First-principles data

NaNO2 (Imm2) by revTPSS → computed energy band gap 2.7 eV; vs experimental value: optical gap 3.14 eV (293.15 K, optical absorption edge)